Simulation summary

nickeline (nickel arsenide) by PBE -> volume 14.5 Å³/atom [measured: volume 14.07 Å³/atom (diffraction)]